DFT results

| formula | symmetry | method | remark | cell volume per atom [A^3/atom] | experimental value |
|---|---|---|---|---|---|
| cubic K$_3$Li | Fm-3m | PBEsol | - | 55.1 | - |
| cubic MnSe$_2$ | Pa-3 | MACE-MPA-0 (machine-learned potential) | not the ground state | 18.9 | - |
| LiNbO3-type MnSnO$_3$ | - | PET-OMat-S (machine-learned potential) | not the ground state | 12.3 | MnSnO3 (R-3): volume 12.02 Å³/atom (diffraction) |
| zinc-blende BeS | F-43m | PBE | - | 14.6 | - |
| Al$_{2}$GaInN$_{4}$ | No. 8 | PBE | - | 12.2 | - |
| trigonal Li$_2$BaMgP$_2$O$_8$ | P-3 | PBEsol+D3 | - | 10.9 | - |
| K3AuO | Pm-3m | MACE-MPA-0 (machine-learned potential) | - | 29.3 | volume 28.78 Å³/atom (diffraction) |
| tetragonal Ba$_2$S$_3$ | I4$_1$md | PET-OMat-S+D3(BJ) (machine-learned potential) | - | 28.6 | - |
| orthorhombic Se | Cmmm | PET-OMat-S (machine-learned potential) | - | 22.8 | Se (P21/c): volume 29.25 Å³/atom (150 K, diffraction) |
| zinc-blende GaAs | - | LDA | - | 22.5 | volume 22.59 Å³/atom (diffraction) |
| AgReO4 | I41/a | PBEsol | - | 13.5 | volume 14.18 Å³/atom (297 K, diffraction) |
| monoclinic In$_2$Ga$_3$As$_5$ | Cm | MACE-MPA-0+D3(BJ) (machine-learned potential) | - | 25.2 | - |